CuFeZr2O6 (R3) / MACE-MPA-0 (machine-learned potential) (remark: without LO-TO splitting) / highest Γ-point phonon frequency: 599 1/cm
monoclinic HfTi3Si2Ge2 (Pm, #6), at a pressure of 3 GPa / DFT-LDA / density of states within about 0.2 eV of the Fermi energy: 0.274 states/eV per atom
PbHfO3 (I4/m) / DFT (PBE) / electron band mass: 0.41 mₑ
cubic TiNi (Pm-3m, #221), fixed TiPt cell / PW91 / density of states within about 0.2 eV of the Fermi energy: 1.653 states/eV per atom / average electron speed at the Fermi level: 2.890 10⁵ m/s / highest spin magnetic moment among all atomic sites: 0.000 μ_B
orthorhombic In6PNAs4 (Pmm2, #25), -1.2% (001) biaxial strain / DFT (PBEsol) / V/N: 25 Å³/atom
orthorhombic Rh3AgB4 (Pmm2, #25) / PET-OMAD-S (machine-learned potential) (remark: doubtful: it relaxed to a cell whose proportions differ from the given one's by over 8%; without LO-TO splitting) / highest Γ-point phonon frequency: 599 1/cm
B2 IrAl (Pm-3m, #221), under uniaxial strain of -1% in the [111] direction / DFT-LDA / V/N: 13 Å³/atom
WHfTe4, sheet, +1.5% biaxial strain in its plane / HSEsol / work function Φ: 5.5 eV
orthorhombic Cu2InAl3 (Fmm2, #42) / DFT (PBEsol) / length of lattice vector a: 4.962 angstrom / unit-cell parameter b: 8.764 angstrom / c-axis length: 8.667 angstrom / density ρ: 5.689 g/cm^3 / mean distance to the closest neighbouring atom: 2.566 angstrom / d_min(In–first shell): 2.683 angstrom
rhombohedral Ge2BiSb3S8 (R3m, #160) / rev-vdW-DF2 / density ρ: 4.926 g/cm^3 / mean distance to the closest neighbouring atom: 2.677 angstrom / length of lattice vector a: 3.888 angstrom / c-axis length: 75.40 angstrom / average distance from the S site to its first coordination shell: 2.808 angstrom
HfSiC2 (P3m1), P3m1 order with 25% unlike pairs / MACE-MPA-0 (machine-learned potential) / V/N: 13 Å³/atom
tetragonal YNi2Si2 (I4/mmm, #139), +2.25% (001) biaxial strain / MACE-MPA-0 (machine-learned potential) / strain energy: 8.392 meV atom⁻¹ / ⟨σ∥⟩ (tension positive): 3.872 GPa
rhombohedral SiGe (R-3m, #166) / DFT (PBE) (remark: without LO-TO splitting) / highest Γ-point phonon frequency: 467 1/cm; vs lab value: Si0.5Ge0.5 (diamond-type random alloy, Fd-3m): highest zone-centre phonon = 490 cm⁻¹ (film, 300 K, Raman scattering)
orthorhombic Li2FeO3 (Cmc21, #36), -2% (100) biaxial strain / DFT (PBEsol) (remark: doubtful: the cells may differ in a second way, such as a distortion that only some of them made, so their differences needn't come from the stated change) / highest spin magnetic moment among all atomic sites: 2.604 μ_B / strain energy: 11.80 meV atom⁻¹ / ⟨σ∥⟩ (tension positive): 0.669 GPa
rock-salt PbSe, -1.6% (001) biaxial strain / PW91 / calculated energy gap: 0.3 eV; vs lab value: unstrained PbSe (NaCl type, Fm-3m): band gap = 0.26 eV (at L)
polar orthorhombic HfO2 (Pca21, #29) / DFT (PBE) / V/N: 11 Å³/atom; vs lab value: HfO2 (P21/c): volume = 11.53 Å³/atom (diffraction)
rhombohedral CdZn6Se2Te5 (R3m, #160) / DFT-LDA / formation energy per atom: -0.5 eV/atom
orthorhombic Fe3NiB2 (Fmm2, #42), strained +2.25% in shear between [001] and [100] / AM05 / net spin moment: 1.0 μB per atom
hexagonal Ta2NbN3 (P-6m2, #187), under uniaxial strain of +1.6% in the [1-100] direction / DFT (PBE) / length of lattice vector a: 2.987 angstrom / c-axis length: 8.667 angstrom / density ρ: 12.45 g/cm^3 / mean distance to the closest neighbouring atom: 2.234 angstrom / d_min(N–first shell): 2.231 angstrom / maximum first-shell N–neighbour separation r_max: 2.258 angstrom
Pb4GeSn3 (P2), +2% uniaxial strain along [001], other dimensions held / DFT (PBEsol) / density of states within about 0.2 eV of the Fermi energy: 0.186 states/eV per atom / strain energy: 2.117 meV atom⁻¹ / axial stress under uniaxial loading (tensile positive): 1.019 GPa
tetragonal Cs5Sr2As3 (I4/mmm, #139), -0.75% (100) biaxial strain / PET-MAD-S 1.6 (machine-learned potential) / V/N: 42 Å³/atom
monoclinic ScSbSeTe2 (P21/m, #11), -4.5% (001) biaxial strain / r²SCAN+D3(BJ) / harmonic average of the effective mass of holes over crystal directions: 0.614 mₑ / strain energy: 33.42 meV atom⁻¹ / ⟨σ∥⟩ (tension positive): -4.137 GPa
rhombohedral CuAg7O4 (R-3m, #166), +2% (10-10) biaxial strain / DFT (PBE) / V/N: 18 Å³/atom
monoclinic YSc4GaN6 (Cm, #8), +0.5% (100) biaxial strain / DFT (PBEsol) / electron band mass: 0.23 mₑ